CaAu in Cmcm by r2SCAN+SOC => average volume per atom 25.1 Å³ per atom
La2PdSi3 in Pmm2, +2% biaxial strain in the (001) plane by PBEsol => average volume per atom 21.8 Å³ per atom
YRh2B2C in Fmmm by r2SCAN => average volume per atom 12.2 Å³ per atom
ZnAl2ZrN4 in Pm by r2SCANh => average volume per atom 11.9 Å³ per atom
Ca2RhCuN in P4/mmm by PBEsol => average volume per atom 18.0 Å³ per atom
CrTaAs2 in P-3m1 by SevenNet-0 (machine-learned potential) (remark: doubtful: it relaxed to a cell whose proportions differ from the given one's by over 8%) => average volume per atom 17.2 Å³ per atom
Y2C in P6_3/mmc by r2SCAN => average volume per atom 23.3 Å³ per atom [expt.: Y2C (R-3m): volume = 22.71 Å³/atom (diffraction)]
Te in P3_121, +1% uniaxial strain along [0001] by PBEsol+D3 (remark: doubtful: it relaxed to a cell whose proportions differ from the given one's by over 8%) => average volume per atom 31.0 Å³ per atom [expt.: unstrained Te (P3121): volume = 33.99 Å³/atom (diffraction)]
Cu2ThBr6 in P-31m by r2SCAN+D3(BJ) => average volume per atom 27.6 Å³ per atom
La2AgCu in Amm2 by HSE06 => average volume per atom 27.6 Å³ per atom
Li2N3Br in P4/mbm by optB88-vdW => average volume per atom 14.8 Å³ per atom
SnO2 in I-4 by r2SCAN => average volume per atom 23.3 Å³ per atom [expt.: SnO2 (P42/mnm): volume = 11.91 Å³/atom (diffraction)]